- Zr2RuFeSe2 (R3m): PET-OMat-S (machine-learned potential) G$_{H}$ 71.96 GPa, isotropic Young's modulus in the Voigt–Reuss–Hill (VRH) scheme 178.6 GPa, C$_{11}$ 200.3 GPa, C$_{12}$ 70.62 GPa, C$_{13}$ 66.90 GPa, C$_{33}$ 225.2 GPa
- Ru$_{2}$Ni (#164): MACE-MPA-0 (machine-learned potential) formation energy 0.14 eV atom⁻¹
- Si$_{2}$CN$_{4}$ (#41), (100) face, d$_{slab}$ = 13.8 Å: PBE0@PBE calculated band gap 5.88 eV
- monoclinic GaAlO$_{3}$ (#12), (100) face, d$_{slab}$ = 5.9 Å: HSE06@PBE calculated band gap 5.00 eV [lab value: GaAlO3 (alloy, R-3c): band gap = 6.45 eV (film, XPS energy-loss onset)]